{"formula": "MgCrO3", "sg": "Pm-3m, No. 221", "case": "on the lattice of MgVO3", "xc": "DFT-PBEsol", "density of states within about 0.2 eV of the Fermi level [states/eV per atom]": 0.767, "spin polarisation near the Fermi level [%]": 83.04, "largest spin moment on one atom [μB]": 1.732}
{"formula": "A-type Y2O3", "case": "+2% biaxial strain in the (10-10) plane", "xc": "DFT-PBE", "calculated band gap [eV]": 4.2, "experiment": "unstrained Y2O3 (Ia-3): band gap = 5.6 eV (approximate value)"}
{"formula": "Fe2PtCo", "sg": "I4/mmm, No. 139", "xc": "PET-OMat-S (machine-learned potential)", "formation energy [eV per atom]": -0.1}
{"formula": "LaY5Al2O12", "sg": "Cm, No. 8", "xc": "SevenNet-0 (machine-learned potential)", "formation energy [eV per atom]": -3.4}
{"formula": "La2ZrN2S2", "sg": "P-6m2", "xc": "hybrid DFT (HSE06)", "calculated smallest direct gap [eV]": 1.144}
{"formula": "Ni4N", "sg": "P-43m", "case": "-1% biaxial strain in the (001) plane", "xc": "DFT-PBEsol", "density [g/cm³]": 8.022, "mean distance to the nearest neighbour [Å]": 1.733, "shortest distance from Ni to its first shell of neighbours [Å]": 1.733, "longest distance from Ni to its first shell of neighbours [Å]": 1.733, "strain normal to the (001) plane [%]": 1.923}
{"formula": "VSi2", "sg": "I4/mmm, No. 139", "xc": "DFT (LDA)", "volume [Å³ per atom]": 12, "experiment": "VSi2 (P6422): volume = 12.82 Å³/atom (diffraction)"}
{"formula": "TaSiC2", "sg": "P3m1, No. 156", "xc": "DFT (LDA)", "density of states within about 0.2 eV of the Fermi level [states/eV per atom]": 0.498, "mean Fermi velocity [10⁵ m/s]": 3.286}
{"formula": "Na3LiS4", "sg": "P-3m1, No. 164", "case": "+2.4% biaxial strain in the (0001) plane", "xc": "GW (G0W0@PBE)", "calculated smallest direct gap [eV]": 3.055}
{"formula": "Sc2SSe2", "case": "2D slab", "xc": "DFT-PBE", "formation energy [eV per atom]": -1.7}
{"formula": "Ni2MnGa", "sg": "I4/mmm, No. 139", "case": "-1.5% uniaxial strain along [100]", "xc": "DFT-PBEsol", "lattice constant c [Å]": 6.734, "density [g/cm³]": 8.697, "mean distance to the nearest neighbour [Å]": 2.491, "shortest distance from Ni to its first shell of neighbours [Å]": 2.490, "longest distance from Ni to its first shell of neighbours [Å]": 2.620, "mean transverse strain [%]": 0.581, "experiment": "unstrained Ni2MnGa (cubic austenite, Fm-3m): density = 8.1 g/cm³ (single crystal, composition close to stoichiometric); unstrained Ni2MnGa (non-modulated tetragonal martensite, I4/mmm): a = 3.852, c = 6.58 Å"}
{"formula": "Mo6PbSe4S4", "sg": "P-1, No. 2", "xc": "GFN1-xTB (tight binding)", "remark": "doubtful: the average over energy may be far from the value at the Fermi level itself, and can even change the other way", "density of states within about 0.4 eV of the Fermi level [states/eV per atom]": 0.634}
{"formula": "wurtzite InAs", "sg": "P63mc", "xc": "RPBE", "lowest optical phonon at the zone centre (negative if imaginary) [cm⁻¹]": 42.25}
{"formula": "zincblende ScN", "case": "at 4.5 GPa", "xc": "DFT-PBE", "lattice constant a [Å]": 4.846, "density [g/cm³]": 3.442, "mean distance to the nearest neighbour [Å]": 2.098, "mean distance from the Sc site to its 4 nearest neighbours [Å]": 2.098, "experiment": "ScN (cubic, Fm-3m) at ambient pressure: density = 4.21 g/cm³ (theoretical (fully dense) density)"}
{"formula": "L12 MnPt3", "case": "at 6 GPa", "xc": "DFT (LDA)", "volume [Å³ per atom]": 14, "experiment": "MnPt3 (Pm-3m) at ambient pressure: volume = 14.80 Å³/atom (diffraction)"}
{"formula": "SnZrSe4", "sg": "I-4, No. 82", "xc": "DFT (r2SCAN)", "electron effective mass [electron masses]": 0.65}
{"formula": "Co2NiMn", "sg": "I4/mmm, No. 139", "xc": "DFT-PBE", "magnetic moment [μB per atom]": 1.8}
{"formula": "Mn3Fe3SnGe", "sg": "P-6m2, No. 187", "case": "at 10 GPa", "xc": "DFT-PBEsol", "volume [Å³ per atom]": 12}
{"formula": "SnGeSi6", "sg": "P-42m, No. 111", "case": "at 1 GPa", "xc": "GW (G0W0@PBE)", "calculated smallest direct gap [eV]": 0.534}
{"formula": "RhO2", "sg": "Fm-3m", "xc": "DFT-PBEsol", "density [g/cm³]": 7.872, "mean distance to the nearest neighbour [Å]": 2.099, "lattice constant a [Å]": 4.846, "shortest distance from Rh to another atom [Å]": 2.099, "experiment": "RhO2 (P42/mnm): density = 7.2 g/cm³"}
{"formula": "Zn3GeO4", "sg": "Cm, No. 8", "case": "at 6 GPa", "xc": "DFT-PBEsol", "calculated band gap [eV]": 0.0}
{"formula": "luzonite-type Ga3InN4", "xc": "DFT-PBE", "calculated smallest direct gap [eV]": 0.830, "experiment": "In0.25Ga0.75N (alloy, wurtzite, P63mc): band gap = 2.71 eV (film, spectroscopic ellipsometry)"}
{"formula": "GeSi2O6", "sg": "C222", "case": "+3.6% biaxial strain in the (100) plane", "xc": "PET-OMat-S+D3(BJ) (machine-learned potential)", "energy relative to the unstrained cell [meV/atom]": 19.54, "mean in-plane stress, positive in tension [GPa]": 5.871}
{"formula": "AlB3P4", "sg": "Imm2, No. 44", "xc": "PBE+D3(BJ)", "remark": "doubtful: the gap is so narrow that the bands may be crossed or inverted", "calculated band gap [eV]": 0.1}